Crystal	Symmetry	Case	Method	Remark	Highest optical phonon frequency at Γ [1/cm]	measured
Ti5Cu	Cmmm	-	PBEsol	without LO-TO splitting	266	-
MoPt₂	#71	-1% uniaxial strain along [010]	HSE06	without LO-TO splitting	187	-
La₃CoSn	#221	-	HSE06	without LO-TO splitting	124	-
GaAlB2P4	Pm	-1.6% biaxial strain in the (100) plane	r2SCAN	without LO-TO splitting	742	-
In₃AlP₂Sb₂	#25	-	optPBE-vdW	without LO-TO splitting	340	-
Zn₅S₃Te₂	#119	-	r2SCAN	without LO-TO splitting	303	-
BaScCuS₃	#63	-	r2SCAN	without LO-TO splitting	316	-
GaAl₃As₄	#215	-1.5% biaxial strain in the (001) plane	PBEsol	without LO-TO splitting	382	-
ScRhNi₂	#123	-	HSE06	doubtful: it relaxed to a cell whose proportions differ from the given one's by over 8%; without LO-TO splitting	255	-
AuNi₂Zn	#119	on the lattice of AuCu2Zn	MACE-MPA-0 (machine-learned potential)	without LO-TO splitting	168	-
LiNbO3-type MgSiO₃	-	-	PET-OMAD-S (machine-learned potential)	without LO-TO splitting	830	MgSiO3 (R-3): highest zone-centre phonon 802 cm⁻¹ (powder, 293 K, Raman spectroscopy)
CaRh₂O₆	#162	-	HSE06	doubtful; without LO-TO splitting	894	-